First-principles data

According to LAK, ordered Ge0.5Si0.5C [Pmm2] has an electronic density of states near the Fermi level (within about 0.2 eV) of 0.233 states/eV per atom and an average vF of 7.904 10⁵ m/s.

According to revPBE, ZrNi3GeSi3 [Pm] (on the lattice of TiNi3GeSi3) has an electronic density of states near the Fermi level (within about 0.2 eV) of 0.539 states/eV per atom.

According to GGA-PBE, Ca2TaSnO6 [P4/mmm] (at 2.5 GPa) has an electronic density of states near the Fermi level (within about 0.2 eV) of 0.401 states/eV per atom.

According to PW91, Ag2CuSn [Pmn2_1] (at 15 GPa) has an electronic density of states near the Fermi level (within about 0.2 eV) of 0.226 states/eV per atom.

According to GGA-PBEsol, CuInO2 [P3m1] (+2% uniaxial strain along [0001]) has an electronic density of states near the Fermi level (within about 0.2 eV) of 0.434 states/eV per atom, an average vF of 1.925 10⁵ m/s, a strain energy of 0.989 meV atom⁻¹ and an axial stress under uniaxial loading (tensile positive) of 1.525 GPa.

According to LDA, alpha-manganese telluride [P6_3/mmc] (+0.8% biaxial strain in the (0001) plane) (remark: doubtful) has an electronic density of states near the Fermi level (within about 0.2 eV) of 0.725 states/eV per atom.

According to r²SCAN, CoPSe3 [R-3] (at 4 GPa) has an electronic density of states near the Fermi level (within about 0.2 eV) of 0.374 states/eV per atom.

According to GGA-PBE, bcc iron has an electronic density of states near the Fermi level (within about 0.2 eV) of 0.961 states/eV per atom, an average vF of 3.951 10⁵ m/s, a spin polarization near the Fermi level of 47.38 %, a largest local spin magnetic moment μ_spin of 2.236 μ_B, a Drude plasma energy ħω_p averaged over directions of 6.596 eV and a mean ρ0 × λ over crystal directions of 5.542 10⁻¹⁶ Ω m². Experiment gives Fe (Im-3m) an ordered moment of 2.18 μB (for Fe, spin moment, 3d plus 4s, neutron diffraction) and a plasma energy of 4.09 eV (Drude fit by eye to infrared optical constants).